DFT results

formula; space group; experiment; method; V/N [Å^3/atom]
BiMn2O5; Pbam, No. 55; volume = 11.59 Å³/atom (diffraction); SCAN; 11
A15 Ti3Ir; Pm-3n, No. 223; volume = 15.71 Å³/atom (diffraction); LAK; 16
CeWO4Cl; Pc, No. 7; volume = 15.78 Å³/atom (298 K, diffraction); PBE0; 16
EuIrGe3; I4mm, No. 107; -; r2SCAN+D3; 19
rock-salt UN; -; volume = 14.56 Å³/atom (diffraction); OFR2; 14
B2 LuIr; Pm-3m, No. 221; volume = 18.50 Å³/atom (diffraction); r2SCANh; 19
KLuW2O8; C2/c, No. 15; volume = 12.78 Å³/atom (293 K, diffraction); PBE+U; 13
GdPt2; Fd-3m, No. 227; volume = 18.54 Å³/atom (diffraction); HSEsol; 18
spinel ZnCo2O4; -; -; B3LYP; 10
TmAu2; I4/mmm; volume = 19.69 Å³/atom (diffraction); PBE+D3; 20
strontianite (SrCO3); -; volume = 12.84 Å³/atom (diffraction); r2SCAN+D4; 13
MnGeP2; I-42d, No. 122; -; r2SCAN; 21
NaBa4Sb3O12; Im-3m, No. 229; volume = 14.18 Å³/atom (298 K, diffraction); PBE0; 14
D022 TaAl3; I4/mmm, No. 139; volume = 15.75 Å³/atom (293 K, diffraction); vdW-DF3-opt2; 16
bismoclite (BiOCl); -; volume = 18.49 Å³/atom (293 K, diffraction); revPBE+D3; 18
NaAsS2; P21/c; volume = 23.13 Å³/atom (diffraction); optB88-vdW; 23